Calculated properties

r2SCAN meta-GGA gives P substituting for N in Sr3MnN3 (space group P63/m) (1 in 12) a lattice parameter c of 5.320 Å, an average nearest-neighbor distance at the doped site of 2.157 Å and an atomic volume change ΔΩ/Ω$_{0}$ of 5.715 %.
r²SCAN+rVV10 predicts that a neutral O vacancy in Ba2HfFeO6 (space group Fm-3m) (30-atom cell) has a density of states within about 0.4 eV of the Fermi energy of 0.110 states/eV per atom, an electron spin polarization in an energy window around E$_{F}$ of 99.29 %, a total magnetization of the cell of 14 μ_B and a maximum atom-resolved spin moment of 3.877 μ_B.
WC predicts that Cd$_{2}$Ag$_{3}$CuSi$_{2}$Te$_{8}$ (space group C2) (remark: doubtful: it includes the strain energy of another functional's geometry) has a ΔE$_{mix}$ vs. I$\bar{4}$2m Cu$_{2}$CdSiTe$_{4}$ and I$\bar{4}$2m Ag$_{2}$CdSiTe$_{4}$ of 2.226 meV/atom.
HSE06 hybrid DFT gives substitutional cobalt on the calcium site in davemaoite (CaSiO$_{3}$) (space group Pm$\bar{3}$m) (25% Co-doped) (remark: doubtful: the cell's symmetry or starting geometry may have kept it from a lower structure) a computed widest DOS gap near the Fermi level E$_{F}$ of 3.882 eV, a computed energy of the lowest unoccupied state relative to the highest occupied state of 3.882 eV and a maximum atom-resolved spin moment of 2.817 μ_B.
DFT (PBEsol) predicts that a neutral arsenic-site vacancy in ordered In$_{0.5}$Al$_{0.5}$P$_{0.75}$As$_{0.25}$ (space group Cmm2) (32-atom supercell) (remark: doubtful: the moment doesn't fit the electron count, so bands are partly filled on this k-mesh) has a total magnetization of the cell of 0.555 μ_B and a maximum atom-resolved spin moment of 0.045 μ_B.
r2SCAN meta-GGA predicts that a neutral vanadium-site vacancy (site 1 of 5) in Al$_{3}$MnV$_{12}$ (space group Pmmm) (relative to the pure elements, supercell of 32 atoms) has a ΔE$_{f}$ of 3.2 eV.
HSE06 hybrid DFT predicts that the (110) surface of Ca4Mg (space group P-421c) (14.9 Å film) has a computed bandgap energy of 0.0 eV.
r²SCAN+SOC predicts that a neutral bismuth-on-tellurium antisite in BiLa$_{2}$Te (space group I4$_{1}$/amd) (32-atom supercell) has a density of states within about 0.4 eV of the Fermi energy of 0.469 states/eV per atom.
DD-r²SCANH gives kesterite-type SnZnCu$_{2}$S$_{4}$ a computed widest DOS gap near the Fermi level E$_{F}$ of 1.196 eV and a computed energy of the lowest unoccupied state relative to the highest occupied state of 1.196 eV.
revTPSS predicts that HgSbTeI (space group Cm) has a computed bandgap energy of 0.9 eV.
DFT-LDA predicts that PtSnTe$_{4}$ (space group P$\bar{1}$) has a volume per atom of 27 Å^3/atom.
r²SCAN+D3(BJ) gives substitutional tungsten on the molybdenum site (site 2 of 2) in Mo$_{3}$V$_{5}$ (space group P4/mmm) (1 of 12 replaced) a density of states within about 0.4 eV of the Fermi energy of 1.054 states/eV per atom.
r2SCAN meta-GGA predicts that a two-dimensional crystal of NbMoVS$_{6}$ (space group Cm) (1 layer thick) (remark: doubtful: it includes the strain energy of another functional's geometry) has an E$_{f}$ of -1.1 eV per atom.
DFT (PBEsol) predicts that a (11$\bar{2}$0)-oriented surface of VWZr$_{2}$C$_{4}$ (space group R3m) (4.7 Å thick film) has a workfunction of 3.9 eV.
OFR2 predicts that a (001)-oriented surface of WV$_{2}$Si$_{6}$ (space group C222) (19.1 Å thick film) has a density of states within about 0.2 eV of the Fermi energy of 0.644 states/eV per atom.
In experiments on CuAl2 (I4/mcm), the volume is 14.96 Å³/atom (diffraction). vdW-DF predicts that theta-CuAl$_{2}$ (space group I4/mcm) has a volume per atom of 16 Å^3/atom.